Calculated properties

Q: What does optB86b-vdW give for Ti2PTe2 (R-3m, no. 166)?
A: The formation energy is -0.95 eV atom⁻¹.

Q: What does optB86b-vdW give for CaPb2O2Cl2 (C2/m)?
A: The formation energy is -1.90 eV atom⁻¹.

Q: What does r2SCAN give for Hf8GeSi7 (P-1)?
A: The formation energy is -0.83 eV atom⁻¹.

Q: What does r²SCANh give for Cu2Al2SeS3 (C2)?
A: The formation energy is -0.97 eV atom⁻¹.

Task: estimate the r2SCAN result for Sc2Zr3N4 (P-3m1).
Answer: formation energy -1.86 eV atom⁻¹

Task: estimate the r²SCAN+rVV10 result for CuMg2GaSe4 (I-4, no. 82).
Answer: formation energy -0.98 eV atom⁻¹

Q: What does HSE06 give for SrZn2O3 (Cmc2_1, no. 36)?
A: The formation energy is -1.94 eV atom⁻¹.

Task: estimate the r²SCAN+U result for Mg30CrVO32 (P4/mmm, no. 123).
Answer: formation energy -2.97 eV atom⁻¹

Task: estimate the optB86b-vdW result for SrSbSe2F (P4/nmm, no. 129).
Answer: formation energy -1.79 eV atom⁻¹

Q: What does HSE06+D3 give for Pb2Bi2Te4Se (P-3m1, no. 164)?
A: The formation energy is -0.37 eV atom⁻¹.

Task: estimate the r²SCAN+rVV10 result for La3HfO (Pm-3m, no. 221).
Answer: formation energy -1.12 eV atom⁻¹

Q: What does HSE06 give for geikielite (MgTiO3) (R-3)?
A: The formation energy is -3.10 eV atom⁻¹.
In the lab, MgTiO3 (R-3) shows a formation enthalpy of -1573 kJ/mol, or -3.2601 eV/atom (geikielite, rhombohedral, 298 K).

Task: estimate the r²SCAN+rVV10 result for cubic cadmium(II) sulfide (F-43m, no. 216).
Answer: formation energy -0.79 eV atom⁻¹
Measurements on it find a formation enthalpy of -148 kJ/mol (give or take 0.022, at 298 K, by oxide melt solution calorimetry).

Q: What does HSE06 give for barium digermanate (BaGe2O5) (Cmce, no. 64)?
A: The formation energy is -2.09 eV atom⁻¹.

Task: estimate the r2SCAN result for MgPdF6 (R-3).
Answer: formation energy -2.36 eV atom⁻¹

Task: estimate the HSE06+D3 result for In2BiAs (I-42d, no. 122).
Answer: formation energy -0.10 eV atom⁻¹

Task: estimate the r2SCAN result for NbAu (P4/nmm, no. 129).
Answer: formation energy -0.12 eV atom⁻¹

Task: estimate the r²SCANh result for Cs2NiCl5 (P4/mmm).
Answer: formation energy -1.63 eV atom⁻¹

Q: What does r²SCAN+U give for Ca14CdZnO16 (Pmmm, no. 47)?
A: The formation energy is -3.05 eV atom⁻¹.

Task: estimate the r²SCAN+U result for ilmenite zinc metastannate.
Answer: formation energy -1.81 eV atom⁻¹

Q: What does r²SCAN+rVV10 give for NdScSe3 (Pnma, no. 62)?
A: The formation energy is -1.94 eV atom⁻¹.

Task: estimate the r²SCAN+rVV10 result for Ag3AsSe4 (Pmn2_1, no. 31) (spin polarization neglected).
Answer: formation energy -0.08 eV atom⁻¹

Q: What does r2SCAN give for Bi2InTaO7 (Imma, no. 74)?
A: The formation energy is -1.99 eV atom⁻¹.

Q: What does r2SCAN give for barium perchlorate (Ba(ClO4)2) (Fddd, no. 70)?
A: The formation energy is -0.74 eV atom⁻¹.
When Ba(ClO4)2 (phase not stated) is measured, the formation enthalpy is -187.93 kcal/mol, or -0.74086 eV/atom (solution calorimetry).